DFT results

When Ti5VSn2O2 (space group Amm2, #38) (P = 9 GPa) is calculated with PET-OMat-S (machine-learned potential) (remark: doubtful: it relaxed to a cell whose proportions differ from the given one's by over 8%), the volume is 14.2 Å³/atom.

When PdO2F2 (space group P-1, #2) (P = 1 GPa) is calculated with HSE06+D3, the volume is 12.4 Å³/atom.

When Mg3Y3Au2Cu (space group P-62m, #189) (biaxially strained by +1.2% in the (11-20) plane) is calculated with DFT (PBEsol), the volume is 21.8 Å³/atom.

We ran DFT (PBEsol) on Ba2Nb5O9 (space group P4/mmm, #123) and found that its volume is 13.1 Å³/atom. Experiment gives it a volume of 13.29 Å³/atom (diffraction).